{"formula": "Pb2MnO3", "sg": "P-3m1", "xc": "PBEsol", "volume [Å³ per atom]": 14}
{"formula": "Ba2TiSnO6", "sg": "P4/mmm", "case": "P4/mmm order with 33% unlike pairs", "xc": "PBEsol", "volume [Å³ per atom]": 13}
{"formula": "TiZr15", "sg": "Pm-3m", "xc": "PBEsol", "volume [Å³ per atom]": 22}
{"formula": "87R-SiC", "case": "+1.6% biaxial strain in the (0001) plane", "xc": "PET-OMAD-S+D3(BJ) (machine-learned potential)", "volume [Å³ per atom]": 10, "experiment": "unstrained SiC (R3m): volume 10.34 Å³/atom (diffraction)"}
{"formula": "half-Heusler TiNiPb", "sg": "F-43m", "xc": "EAM (force field)", "volume [Å³ per atom]": 22}
{"formula": "MoB4", "sg": "Immm", "xc": "PBEsol", "volume [Å³ per atom]": 8}
{"formula": "Ag2CdSnS4", "sg": "Ama2", "xc": "PBEsol", "volume [Å³ per atom]": 24}
{"formula": "NiPd2Sn4", "sg": "Cm", "case": "-1.5% biaxial strain in the (010) plane", "xc": "MACE-MPA-0 (machine-learned potential)", "volume [Å³ per atom]": 20}
{"formula": "Ag2Bi2ZrO4Se2", "sg": "I4/mmm", "case": "+1.5% biaxial strain in the (001) plane", "xc": "BEEF-vdW", "volume [Å³ per atom]": 18}
{"formula": "GaAl2N2As", "sg": "P3m1", "case": "+0.75% biaxial strain in the (10-10) plane", "xc": "r2SCAN", "volume [Å³ per atom]": 14}
{"formula": "BeAs2", "sg": "C2/c", "case": "at 4 GPa", "xc": "r2SCAN", "volume [Å³ per atom]": 18}
{"formula": "pyrochlore Lu2V2O7", "case": "at 2 GPa", "xc": "r2SCAN", "volume [Å³ per atom]": 11}